Zn₂InAs₂ (space group P3̄m1) by r²SCAN → Bader partial charge averaged over Zn sites 0.54 e, Bader partial charge averaged over In sites 0.76 e, Bader partial charge averaged over As sites -0.92 e
C₁₃H₁₃ClCuN₂O₂ (space group P1̄) by r2SCAN+rVV10 shifted to the HSE06 gap → index of refraction at 589 nm along a principal axis tilted 21° from a 1.67, refractive index n for 589 nm light polarised at 47° to the c axis 2.04, real part of the refractive index at 589 nm with the electric field 38° off the b axis 2.68
Au₆ZnSb (space group P4/mmm) by r²SCAN → ⟨V_Bader⟩(Au) 19.0 Å3, ⟨V_Bader⟩(Zn) 11.4 Å3, ⟨V_Bader⟩(Sb) 19.9 Å3
Ca2Mg5Ag5 (space group Pmmm) by r²SCAN → distance between the nearest magnesium and silver atoms 2.79 Å, distance between the nearest calcium and silver atoms 3.28 Å
PtInSi (space group P4/nmm) by r²SCAN → DOS(EF) 0.30 per eV per atom
Zr₄PtCu₃ (space group Pmm2) by r²SCAN → magnetic moment per atom 0.0 μ_B/atom
YGe2 (space group Cmcm) by r²SCAN → Ge–Ge nearest-neighbor distance 2.50 Å, distance between the nearest yttrium and germanium atoms 2.95 Å
BaPt₂Zn₅ (space group Immm) by r²SCAN → Drude plasma energy ħΩ_p 4.65 eV, √⟨v_F²⟩ 6.15 ×10⁵ m/s, λ × ρ0 15.9 ×10⁻¹⁶ Ω m², smallest principal plasma frequency 3.62 eV, maximum plasma energy ħω_p 5.41 eV, product of resistivity and electron mean free path along the most favourable axis 12.8 ×10⁻¹⁶ Ω m²
Sc₂Te₅O₁₃ (space group P1̄) by r2SCAN+rVV10 → ⟨V_Bader⟩(Sc) 8.5 Å3, ⟨V_Bader⟩(Te) 16.8 Å3, ⟨V_Bader⟩(O) 13.7 Å3
K₂Li₂PdO₄ (space group C2/m) by r²SCAN → E_above_hull 0.0 meV/atom, cohesive energy Ec 3.69 eV per atom, calculated density 4.06 g/cm³
Ag₃NbO₄ (space group C2/c) by r²SCAN → shear modulus G 13.0 GPa, Young's modulus 36.3 GPa, Poisson coefficient 0.40, calculated density 6.47 g/cm³, bulk modulus B 49.3 GPa, AU 1.8
CsCeNiS₃ (space group Cmcm) by r2SCAN+rVV10 → distance between the nearest nickel and sulfur atoms 2.28 Å, distance between the nearest cerium and sulfur atoms 2.71 Å, distance between the nearest cesium and sulfur atoms 3.53 Å
CaPtAs (space group I4₁md) by r²SCAN → Drude plasma energy ħΩ_p 3.14 eV, √⟨v_F²⟩ 4.71 ×10⁵ m/s, λ × ρ0 24.6 ×10⁻¹⁶ Ω m², smallest principal plasma frequency 2.07 eV, maximum plasma energy ħω_p 3.55 eV, product of resistivity and electron mean free path along the most favourable axis 19.5 ×10⁻¹⁶ Ω m²
Ba₂Al₂Si₃ (space group C2/m) by r²SCAN → lightness (L*) 71, color coordinate a* 3, yellowness (b*) -2, chroma (C*ab) 3
Zr₂NbIr (space group P4/mmm) by r²SCAN → heat of formation -0.4 eV per atom
Na₂UF₆ (space group Immm) by r2SCAN+U shifted to the HSE06 gap → n(0) 1.49, high-frequency dielectric constant 2.23, real part of the complex refractive index at 589 nm 1.50, optical birefringence (λ → ∞) 0.030, refractive-index anisotropy at 589 nm 0.030, Abbe coefficient 69
Mg₃Au₂In₃ (space group P6̄2m) by r²SCAN → DOS(EF) 0.32 per eV per atom
K₁₀SrSi₁₂ (space group I4̄3m) by r²SCAN → electron effective mass mn* (density of states) 5.5 m0, CB effective density of states at 300 K 3.2e+20 cm^-3, spacing of the two lowest CBs 0.00 eV, hole effective mass 7.4 m0, valence band DOS mass 12 m0, valence band effective density of states Nv at 300 K 1.1e+21 cm^-3
Ti₃Fe₂Cu (space group P4/mmm) by r²SCAN → Drude plasma energy ħΩ_p 4.63 eV, √⟨v_F²⟩ 3.83 ×10⁵ m/s, λ × ρ0 9.88 ×10⁻¹⁶ Ω m², smallest principal plasma frequency 4.35 eV, maximum plasma energy ħω_p 4.76 eV, product of resistivity and electron mean free path along the most favourable axis 9.25 ×10⁻¹⁶ Ω m²
C₅H₆N₄ (space group P1̄) by r2SCAN+rVV10 shifted to the HSE06 gap → n(0) 1.79, high-frequency dielectric constant 3.22, real part of the complex refractive index at 589 nm 1.84, optical birefringence (λ → ∞) 0.414, refractive-index anisotropy at 589 nm 0.458, Abbe coefficient 22
Ti₄NiN₂ (space group Cmcm) by r²SCAN → lightness (L*) 75, color coordinate a* 3, yellowness (b*) 2, chroma (C*ab) 3
HoPdTl (space group P-62m) by r²SCAN → number of electrons in occupied 5d states per Ho atom 2.0, EF-referenced center of mass of the occupied Ho 5d partial DOS -2.41 eV, number of electrons in occupied 4d states per Pd atom 9.3, EF-referenced center of mass of the occupied Pd 4d partial DOS -3.25 eV, number of electrons in occupied 6s states per Tl atom 1.3, EF-referenced center of mass of the occupied Tl 6s partial DOS -7.06 eV
SrMn(SeO₄)₂ (space group R3̄) by r2SCAN+U → heat of formation -1.6 eV per atom
KSrRhO₃ (space group C2/m) by r²SCAN → number of electrons in occupied 3p states per K atom 6.0, EF-referenced center of mass of the occupied K 3p partial DOS -13.57 eV, number of electrons in occupied 4d states per Rh atom 7.3, EF-referenced center of mass of the occupied Rh 4d partial DOS -3.37 eV, number of electrons in occupied 2p states per O atom 5.1, EF-referenced center of mass of the occupied O 2p partial DOS -3.49 eV
Cs2Hg2P2Se6 (space group C2/m) by r2SCAN+rVV10 → Se 4p-band center vs. VBM (occupied states) -2.49 eV
Sr₂Pd₃AgGe₄ (space group P4̄m2) by r²SCAN → V/N 20 Å³ per atom
MgO (magnesium oxide) (space group P3m1) by r²SCAN → shear modulus G 52.2 GPa, Young's modulus 137 GPa, Poisson coefficient 0.32, calculated density 2.82 g/cm³, bulk modulus B 125 GPa, AU 0.03; vs experimental value: MgO (Fm-3m): Young's modulus 310 GPa (at room temperature, on a single crystal); MgO (cubic, Fm-3m): shear modulus 130.3 GPa; MgO (periclase, Fm-3m): bulk modulus 163 GPa (adiabatic); MgO (periclase, cubic, Fm-3m): density 3.6 g/cm³; MgO (phase not stated): Poisson's ratio 0.18 (zero pressure)
ScRhSn (space group P-62m) by r²SCAN → distance between the nearest rhodium and tin atoms 2.70 Å, distance between the nearest scandium and rhodium atoms 2.88 Å
NaMgBr2Cl (space group Cmcm) by r2SCAN shifted to the HSE06 gap → energy at which direct absorption first reaches 1 per micrometre 5.37 eV, computed absorption edge offset above Eg 0.25 eV, energy at which direct absorption first reaches 10 per micrometre 6.29 eV, direct-transition absorption coefficient α(589 nm) 0.00 per μm, photovoltaic efficiency limit of a 0.5 μm film from direct optical transitions 0.0 %
K3Tl3CdF8 (space group R-3m) by r2SCAN shifted to the HSE06 gap → energy at which direct absorption first reaches 1 per micrometre 4.79 eV, computed absorption edge offset above Eg 0.00 eV, energy at which direct absorption first reaches 10 per micrometre 5.00 eV, direct-transition absorption coefficient α(589 nm) 0.00 per μm, photovoltaic efficiency limit of a 0.5 μm film from direct optical transitions 0.0 %
Cs₃Ba₂PuO₆ (space group C2/m) by r2SCAN shifted to the HSE06 gap → n(0) 1.88, high-frequency dielectric constant 3.53, real part of the complex refractive index at 589 nm 1.91, optical birefringence (λ → ∞) 0.037, refractive-index anisotropy at 589 nm 0.040, Abbe coefficient 34
jamesonite Pb₄FeSb₆S₁₄ by r2SCAN shifted to the HSE06 gap → computed absorption edge offset above Eg 0.61 eV, energy at which direct absorption first reaches 10 per micrometre 3.07 eV, direct-transition absorption coefficient α(589 nm) 0.35 per μm, photovoltaic efficiency limit of a 0.5 μm film from direct optical transitions 12.7 %